Computed values

At the DFT-PBEsol level, Mn2OSe (P-4m2) shows a V/N of 15.7 Å^3/atom. At the DFT-r2SCAN level, Sc8InGaAl2N12 (P-1) (-4.5% biaxial strain in the (001) plane) shows a V/N of 10.1 Å^3/atom. At the EAM (force field) level, Ni3Co3Fe2 (R-3m) shows a V/N of 11.3 Å^3/atom. At the DFT (LDA) level, HFeO2 (Cmcm) shows a V/N of 7.3 Å^3/atom. When HFeO2 (Cmc21) is measured, the volume is 9.31 Å³/atom (diffraction).